Calculated properties

NbS<sub>2</sub> (space group Cmcm) / DFT-LDA / calculated band gap: 0.00 eV; vs experiment: NbS2 (P63/mmc): band gap = 0 eV (a metal, no gap)
BeCu<sub>2</sub>I<sub>4</sub>(101) surface (space group I-42m), thickness t = 5.3 Å / HSE06 hybrid DFT / calculated band gap: 4.12 eV
Ti<sub>3</sub>TaIn<sub>2</sub>C<sub>2</sub> (space group P3m1) / GGA-PBEsol / calculated band gap: 0.00 eV
Cd<sub>4</sub>SnSe<sub>5</sub>(001) surface (space group I4/mmm), thickness t = 14.2 Å / HSE06 hybrid DFT / calculated band gap: 0.00 eV
Ti<sub>4</sub>AuC<sub>2</sub>As(11-20) surface (space group P-6m2), thickness t = 7.7 Å / HSE06 hybrid DFT / calculated band gap: 0.00 eV
bcc V(001) surface, thickness t = 7.4 Å / DFT-LDA / calculated band gap: 0.00 eV; vs experiment: bulk V (Im-3m): band gap = 0 eV (a metal, no gap)
MgZn<sub>2</sub>Te<sub>3</sub> (space group I-4m2) / HISS / calculated band gap: 2.76 eV
Ag<sub>5</sub>F<sub>4</sub>Br (space group I4/m) / GGA-PBEsol / calculated band gap: 0.00 eV
YIr<sub>4</sub>Ga<sub>6</sub>(001) surface (space group I-42m), thickness t = 13.8 Å / HISS / calculated band gap: 0.00 eV
ordered W<sub>0.5</sub>Mo<sub>0.5</sub>Ru<sub>3</sub>(0001) surface (space group P-3m1), thickness t = 8.6 Å / HSEsol / calculated band gap: 0.00 eV
GaAlGe, film, in (110) orientation,, film thickness ~11 Å, plane indexed on the ordered lattice, In replacing the outermost Al atoms / r2SCAN meta-GGA / calculated band gap: 0.00 eV
Pd<sub>2</sub>NiSb<sub>6</sub>(11-20) surface (space group P-31m), thickness t = 13.2 Å / HSE06 hybrid DFT / calculated band gap: 0.00 eV
RhNiP(100) surface (space group P4/nmm), thickness t = 8.7 Å / HSE06 hybrid DFT / calculated band gap: 0.00 eV
Co<sub>8</sub>Al(101) surface (space group I4/mmm), thickness t = 9.4 Å / HSE06 hybrid DFT / calculated band gap: 0.00 eV
ordered GaTe<sub>0.5</sub>S<sub>0.5</sub> (space group P-3m1), 2D sheet, 2 layers thick / r²SCAN+D3(BJ) / calculated band gap: 1.20 eV
Ta5Ru6Pt (space group Immm), (010) surface, 10.2 Å film / HSE12s / calculated band gap: 0.00 eV
Hf3Si (space group I4/mmm) / r2SCAN meta-GGA / calculated band gap: 0.00 eV
HfP2O6F2 (space group P-3m1) / HSE06+D3 / calculated band gap: 6.74 eV
K2HSBr (space group P21/m) / r2SCAN meta-GGA / calculated band gap: 4.05 eV
SrCoSi(100) surface (space group P4/nmm), thickness t = 9.7 Å / HSE06 hybrid DFT / calculated band gap: 0.00 eV
SrMg2O3 (space group Immm), (100) surface, 10.0 Å film / HSE06 hybrid DFT / calculated band gap: 3.61 eV
HfNbAu(100) surface (space group P4/nmm), thickness t = 8.5 Å / HSE06 hybrid DFT / calculated band gap: 0.00 eV
ScMnGe(001) surface (space group P4/nmm), thickness t = 13.4 Å / optB86b-vdW / calculated band gap: 0.00 eV
Hf<sub>4</sub>Ta<sub>3</sub>NbN<sub>4</sub> (space group I4mm) / PBEsol+DMFT / calculated band gap: 0.00 eV
In<sub>2</sub>HfCl<sub>2</sub>Br<sub>4</sub> (space group C2/m) / r²SCAN+SOC / calculated band gap: 3.03 eV
CdGaNO (space group Pca21), (100) surface, 11.6 Å film / GGA-PBEsol / calculated band gap: 0.78 eV
NdRhSi3 (space group I4mm) / HSE06 hybrid DFT / calculated band gap: 0.00 eV
SrZn2Al5 (space group Immm), (010) surface, 7.3 Å film / GGA-PBEsol / calculated band gap: 0.00 eV
In<sub>2</sub>GaP<sub>2</sub>As(100) surface (space group I-4m2), thickness t = 4.1 Å / HSE06 hybrid DFT / calculated band gap: 1.96 eV
Rh<sub>5</sub>Si<sub>2</sub>Ge (space group Pbam) / HSE06 hybrid DFT / calculated band gap: 0.00 eV
IrSnS<sub>4</sub> (space group C2/m), 2D sheet, 2 layers thick / HSE12 / calculated band gap: 0.00 eV
RuPdO4, (010) film, about 10 Å thick ({110} on the underlying tetragonal axes), with S for the outermost O / r2SCAN meta-GGA / calculated band gap: 0.00 eV